DFT results

| formula | symmetry | system | functional | remark | result | measured |
|---|---|---|---|---|---|---|
| Sr2Zn3Ga4Si | P-4m2 | +1.6% biaxial strain in the (001) plane | TM | - | calculated band gap 0.00 eV | - |
| monoclinic AgIn8Bi2 | C2/m | - | r2SCAN meta-GGA | doubtful: it includes the strain energy of another functional's geometry | energy of formation 0.06 eV per atom | - |
| orthorhombic HZnOF | Pmn2_1 | - | r2SCAN meta-GGA | - | volume 9.0 Å³ per atom | HZnOF (Pnma): volume = 9.38 Å³/atom (diffraction) |
| trigonal Ta2Ti3C2N3 | P3m1 | - | r2SCAN meta-GGA | - | energy of formation -1.03 eV per atom | - |
| orthorhombic aluminium monoselenide | Pnnm | - | DFT (PBEsol) | - | density 3.362 g/cm³; mean distance to the nearest neighbour 2.439 Å; lattice constant a 5.755 Å; lattice constant b 9.579 Å; lattice constant c 3.797 Å; mean distance from the Al site to its 4 nearest neighbours 2.479 Å | - |
| orthorhombic LaCuAg3Si2 | Amm2 | +3% biaxial strain in the (001) plane, other dimensions held | DFT (PBEsol) | - | density of states within about 0.2 eV of the Fermi level 0.348 states/eV per atom; mean in-plane stress, positive in tension 5.925 GPa | - |
| monoclinic HfTiSe3Te | Cm | - | rev-vdW-DF2 | - | energy of formation -1.12 eV per atom | - |
| trigonal Bi2CN2O2 | P-3m1 | - | mTASK | - | onset of strong absorption (10 per μm) 3.651 eV; reflectance at 589 nm 16.38 %; refractive index at 589 nm 2.359; extinction coefficient at 589 nm 0.000; refractive index at 193 nm 2.459; extinction coefficient at 193 nm 1.498 | - |